Computed values

## ordered GaSe0.625S0.375, isolated sheet
PBEsol+D3(BJ) results
electron affinity (EA): 3.65 eV

## cubic Ga2Cu (Fm-3m), (110) surface, 8.1 Å film
PBEsol results
calculated band gap: 0.00 eV

## cubic ordered Ba0.5Sr0.5ZrO3 (Fm-3m)
rigid-ion Morse (force field) results
atomic volume: 14.6 Å³/atom

## α-tantalum, (110) surface, 7.0 Å film
PBEsol results
WF: 4.88 eV
lab value: work function 4.74 eV (single crystal, (110) face, value recommended in a review of measurements)

## rhombohedral WTi3C4 (R-3m)
PET-MAD-S 1.6 (machine-learned potential) results
atomic volume: 10.2 Å³/atom

## Ga6As2PSb3 (P31m)
PBE results
formation enthalpy: -0.21 eV atom⁻¹

## Ta3CN2 (Amm2), (010) surface, 4.6 Å film
LDA results
WF: 4.37 eV

## hexagonal TiSiC2 (P63mc)
PBE results
elastic tensor component C33: 354.4 GPa
elastic tensor component C44: 39.18 GPa
Poisson's ratio (Voigt–Reuss–Hill average): 0.316
v_L (polycrystal): 8.940 km s⁻¹
S-wave velocity of the polycrystalline material: 4.639 km s⁻¹
θ_D from elastic constants: 678.5 K

## B2 ruthenium monosilicide, (110) surface, 6.2 Å film
PW91 results
WF: 4.74 eV

## Pb2SSe (P4/nmm), (100) surface, 4.3 Å film
GLLB-SC results
calculated band gap: 3.29 eV
lab value: bulk PbS0.5Se0.5 (alloy, Fm-3m): band gap 0.33 eV (300 K)

## zinc-blende ZnSe (F-43m), (110) surface, 6.1 Å film
HSE06@PBE results
VBM depth below vacuum: 6.41 eV
lab value: ionisation energy 6.82 eV ((110) face)

## orthorhombic TiCoSi (Pnma), (001) surface, 13.8 Å film
PBEsol results
WF: 3.81 eV

## cubic Al3Ag (Pm-3m), (111) surface, 4.7 Å film
PBE results
avg. NN distance r_NN: 2.876 Å
film thickness (nucleus to nucleus): 2.469 Å
shortest interatomic contact: 2.873 Å

## trigonal WNbSe2Te2 (P3m1), neutral v_{Te} (next to 3 Nb), 24-atom cell
vdW-DF2 results
density of electronic states g(E) within roughly 0.4 eV on either side of the Fermi level: 0.266 states/eV per atom

## trigonal Ti2ZrCN2 (P3m1), (11-20) surface, 9.3 Å film
r²SCAN results
WF: 3.06 eV

## CuPt-ordered InAs0.5Sb0.5, (11-20) surface, 8.9 Å film
PBEsol results
VBM depth below vacuum: 4.74 eV

## monoclinic TiNbO4 (Cm)
r2SCAN+rVV10 results
remark: doubtful: it includes the strain energy of another functional's geometry
formation enthalpy: -3.09 eV atom⁻¹

## tetragonal iridium oxide (P42/mnm), (110) surface, 16.0 Å film
LDA results
remark: doubtful: it includes the strain energy of another functional's geometry
E_surf: 1.93 J/m2

## orthorhombic PbSnO2 (Imma), Al_{Sn}, 12.5% Al
rev-vdW-DF2 results
a-axis lattice constant: 5.511 Å
lattice constant b: 5.580 Å
c: 9.760 Å
mean distance between the dopant and its 4 nearest neighbours: 1.838 Å
lattice volume change on a per-atom basis: -2.604 %

## tetragonal BaSrTiO4 (I4mm)
PBEsol results
a-axis lattice constant: 3.933 Å
c: 12.92 Å
ρ: 5.597 g cm⁻³
avg. NN distance r_NN: 2.152 Å
shortest interatomic contact: 1.950 Å

## H4CdZnO4 (P2/m), sheet, 2 layers
LDA results
calculated band gap: 2.04 eV

## trigonal In6Ga6Te2SSe9 (P31m)
PBE+D3(BJ) results
atomic volume: 27.8 Å³/atom

## ordered Hf0.5Zr0.5O2, slab cut parallel to the (001) plane, about 8 Å thick ({101} on the underlying tetragonal axes), with S for the outermost O
RPBE results
electron affinity (EA): 4.68 eV

## rhombohedral GeBi2Te4 (R-3m)
LDA results
harmonic mean of the directional hole effective masses: 0.050 m₀

## orthorhombic MoWHO5 (Imm2), far pair
MACE-MPA-0 (machine-learned potential) results
E_int of the pair (< 0 for attraction): -0.054 eV

## phosphorus, Sb_{P} in a sheet, 1 in 32
WC results
remark: doubtful
electron affinity (EA): 4.23 eV

## SrAgNiAs2 (I-4m2), P substituting for As, under +2% of biaxial strain in the (001) plane, 25% P
PBEsol results
density of electronic states g(E) within roughly 0.4 eV on either side of the Fermi level: 0.360 states/eV per atom

## CuPt-ordered InGaAs2 (R3m), neutral As-on-Ga antisite, 28-atom cell, from the pure elements
PET-OMAD-S (machine-learned potential) results
ΔE_f: 1.69 eV

## Zr2Se3S (Cm)
LDA (VWN) results
remark: doubtful: the gap is so narrow that the bands may be crossed or inverted
calculated band gap: 0.11 eV

## cubic ordered Sc0.25Al0.75N (Pm-3m), O_{N} (next to 6 Al), 6.25% O
PBE results
a-axis lattice constant: 4.224 Å
mean distance between the dopant and its 6 nearest neighbours: 2.183 Å
lattice volume change on a per-atom basis: 0.333 %

## triclinic HfSTe (P-1)
SCAN results
density of electronic states g(E) within roughly 0.4 eV on either side of the Fermi level: 0.079 states/eV per atom

## trigonal zinc silicon nitride (P3m1), neutral v_{N} (next to 1 Si), under -0.75% of biaxial strain in the (0001) plane (on the ordered crystal's own axes), 36-atom cell, from the pure elements
LDA results
remark: doubtful: it includes the strain energy of another functional's geometry
ΔE_f: 2.40 eV